r2SCAN predicts that rhombohedral Zr2C (zirconium carbide) in R-3m (remark: metallic, and in good metals electrons carry most of the heat) has a κe (Wiedemann–Franz, 300 K) of 29 W/(m·K), a bulk modulus divided by modulus of rigidity of 1.88, a longitudinal elastic wave velocity (vl) of 5.81 km/s, a shear wave velocity of 3.24 km/s, an average sound velocity of 3.61 km/s, a Debye temp. of 415 K and a minimum lattice thermal conductivity κ_min of 1.0 W/(m·K).
r2SCAN predicts that tetragonal Sc4GeSe3 in I4/mmm (remark: metallic, and in good metals electrons carry most of the heat) has a κe (Wiedemann–Franz, 300 K) of 30 W/(m·K), a bulk modulus divided by modulus of rigidity of 1.53, a longitudinal elastic wave velocity (vl) of 5.68 km/s, a shear wave velocity of 3.36 km/s, an average sound velocity of 3.72 km/s, a Debye temp. of 404 K and a minimum lattice thermal conductivity κ_min of 0.92 W/(m·K).
r2SCAN gives Fe3Ir4 in I4/mmm (remark: metallic, and in good metals electrons carry most of the heat) a PBEsol Wiedemann-Franz electronic thermal conductivity κel at 300 K of 28 W/(m·K), a bulk modulus divided by modulus of rigidity of 2.24, a longitudinal elastic wave velocity (vl) of 4.95 km/s, a shear wave velocity of 2.62 km/s, an average sound velocity of 2.93 km/s, a Debye temp. of 367 K and a minimum lattice thermal conductivity κ_min of 1.0 W/(m·K).
r2SCAN gives tetragonal Ho2MgGe2 (holmium magnesium germanide) in P4/mbm (remark: metallic, and in good metals electrons carry most of the heat) a κe (Wiedemann–Franz, 300 K) of 21 W/(m·K), a bulk modulus divided by modulus of rigidity of 1.27, a longitudinal elastic wave velocity (vl) of 4.68 km/s, a shear wave velocity of 2.90 km/s, an average sound velocity of 3.20 km/s, a Debye temp. of 340 K and a minimum lattice thermal conductivity κ_min of 0.75 W/(m·K).
r2SCAN gives hexagonal Hf-Zr compound HfZr2 in P6/mmm (remark: metallic, and in good metals electrons carry most of the heat) a κe (Wiedemann–Franz, 300 K) of 22 W/(m·K), a bulk modulus divided by modulus of rigidity of 1.74, a longitudinal elastic wave velocity (vl) of 4.56 km/s, a shear wave velocity of 2.60 km/s, an average sound velocity of 2.89 km/s, a Debye temp. of 304 K and a minimum lattice thermal conductivity κ_min of 0.68 W/(m·K).
r2SCAN predicts that tetragonal Ba-Mg-Au compound BaMg2Au2 in I4/mmm (remark: metallic, and in good metals electrons carry most of the heat) has a κe (Wiedemann–Franz, 300 K) of 50 W/(m·K), a bulk modulus divided by modulus of rigidity of 2.59, a longitudinal elastic wave velocity (vl) of 3.10 km/s, a shear wave velocity of 1.57 km/s, an average sound velocity of 1.75 km/s, a Debye temp. of 178 K and a minimum lattice thermal conductivity κ_min of 0.40 W/(m·K).
r2SCAN gives Ta6CN2 in P-31m (remark: metallic, and in good metals electrons carry most of the heat) a κe (Wiedemann–Franz, 300 K) of 27 W/(m·K), a bulk modulus divided by modulus of rigidity of 2.12, a longitudinal elastic wave velocity (vl) of 5.58 km/s, a shear wave velocity of 3.00 km/s, an average sound velocity of 3.35 km/s, a Debye temp. of 420 K and a minimum lattice thermal conductivity κ_min of 1.1 W/(m·K).
r2SCAN gives D019 Ti3Ga in P63/mmc (remark: metallic, and in good metals electrons carry most of the heat) a κe (Wiedemann–Franz, 300 K) of 14 W/(m·K), a bulk modulus divided by modulus of rigidity of 2.11, a longitudinal elastic wave velocity (vl) of 6.11 km/s, a shear wave velocity of 3.29 km/s, an average sound velocity of 3.68 km/s, a Debye temp. of 433 K and a minimum lattice thermal conductivity κ_min of 1.1 W/(m·K). Experiment gives it a Debye temperature of 430 K (polycrystal, calorimetric, specific heat).
r2SCAN gives hexagonal Hf4InGaN2 (hafnium indium gallium nitride) in P-6m2 (remark: metallic, and in good metals electrons carry most of the heat) a κe (Wiedemann–Franz, 300 K) of 26 W/(m·K), a bulk modulus divided by modulus of rigidity of 1.55, a longitudinal elastic wave velocity (vl) of 5.04 km/s, a shear wave velocity of 2.97 km/s, an average sound velocity of 3.29 km/s, a Debye temp. of 388 K and a minimum lattice thermal conductivity κ_min of 0.96 W/(m·K).
r2SCAN gives tetragonal Nb4CoSi (niobium cobalt silicide) in P4/mcc (remark: metallic, and in good metals electrons carry most of the heat) a κe (Wiedemann–Franz, 300 K) of 7.1 W/(m·K), a bulk modulus divided by modulus of rigidity of 1.85, a longitudinal elastic wave velocity (vl) of 6.57 km/s, a shear wave velocity of 3.68 km/s, an average sound velocity of 4.10 km/s, a Debye temp. of 485 K and a minimum lattice thermal conductivity κ_min of 1.2 W/(m·K).
r2SCAN predicts that orthorhombic Hf3InN (hafnium indium nitride) in Cmcm (remark: metallic, and in good metals electrons carry most of the heat) has a κe (Wiedemann–Franz, 300 K) of 24 W/(m·K), a bulk modulus divided by modulus of rigidity of 1.77, a longitudinal elastic wave velocity (vl) of 4.59 km/s, a shear wave velocity of 2.60 km/s, an average sound velocity of 2.89 km/s, a Debye temp. of 331 K and a minimum lattice thermal conductivity κ_min of 0.80 W/(m·K).
r2SCAN predicts that rock-salt YP in Fm-3m (remark: metallic, and in good metals electrons carry most of the heat) has a κe (Wiedemann–Franz, 300 K) of 19 W/(m·K), a bulk modulus divided by modulus of rigidity of 1.40, a longitudinal elastic wave velocity (vl) of 6.37 km/s, a shear wave velocity of 3.86 km/s, an average sound velocity of 4.26 km/s, a Debye temp. of 447 K and a minimum lattice thermal conductivity κ_min of 0.97 W/(m·K).